Computed values

| compound | space group | system | theory | remark | result | experiment |
|---|---|---|---|---|---|---|
| HfGeO4 | Cmmm | - | DFT (PBEsol) | - | hole mass (harmonic mean over directions) 1.652 m_e; shear modulus (Hill average) 115.8 GPa; Young's modulus (Hill average) 297.1 GPa; Poisson's ratio (Hill average) 0.283; longitudinal speed of sound in a polycrystal 6.921 km/s | - |
| double perovskite MgLa2TiO6 | - | uniaxial strain ∥ [100]: +1.6% | CHGNet 0.3.0 (machine-learned potential) | - | volume 13 Å³/atom | unstrained MgLa2TiO6 (P21/c): volume = 12.10 Å³/atom (diffraction) |
| Ni4GeSi3 | Pm | - | RPBE | - | density of states within about 0.2 eV of the Fermi level 0.274 states/eV per atom | - |
| Mo2SSe3 | P3m1 | uniaxial strain ∥ [0001]: +2.4% | DFT (LDA) | - | electron effective mass 0.68 m_e | - |
| LaAlS3 | I-4m2 | - | PET-OMat-S+D3(BJ) (machine-learned potential) | without LO-TO splitting | highest zone-center phonon 411 cm-1 | - |
| cubic PbZrO3 | Pm-3m | - | mBJ | - | hole mass (harmonic mean over directions) 0.619 m_e | - |
| Na6PBi | P-6m2 | - | PW91 | - | volume 28 Å³/atom | - |
| SnSi3Ge4 | P3m1 | - | PET-OMAD-S (machine-learned potential) | - | volume 23 Å³/atom | - |
| GeSi2N4 | Pm | uniaxial strain ∥ [100]: +1.5% | DFT (PBE) | - | volume 11 Å³/atom | - |
| Na2Si2O5 | Ccc2 | - | DFT (r2SCAN) | - | lattice constant a 6.400 Å; lattice constant b 15.56 Å; lattice constant c 4.942 Å; density 2.458 g/cm³; mean distance to the nearest neighbour 1.760 Å; shortest distance from O to its first shell of neighbours 1.587 Å | Na2Si2O5 (natrosilite (β), P21/c): density = 2.51 g/cm³ (calculated from X-ray cell) |
| trigonal Te | - | under 8 GPa | r2SCAN+rVV10+SOC | - | volume 29 Å³/atom | Te (P3121) at ambient pressure: volume = 33.99 Å³/atom (diffraction) |
| pyrophanite (MnTiO3) | R-3 | +3.38% shear strain between [1-100] and [11-20] | DFT (PBE) | doubtful | hole mass (harmonic mean over directions) 4.870 m_e | - |